Calculated properties

[revPBE] CuZr (space group R-3m): volume = 18.4 Å³ per atom
[EAM (force field)] Fe9PtNi2 (space group P4/mmm) (remark: doubtful: it relaxed to a cell whose proportions differ from the given one's by over 8%): volume = 11.6 Å³ per atom
[r²SCAN] bcc Fe (space group Im-3m): volume = 11.8 Å³ per atom; vs experiment: volume = 11.84 Å³/atom (diffraction)
[GFN1-xTB (tight binding)] ordered Ga0.5Al0.5P (space group P3m1), P = 2 GPa: volume = 21.3 Å³ per atom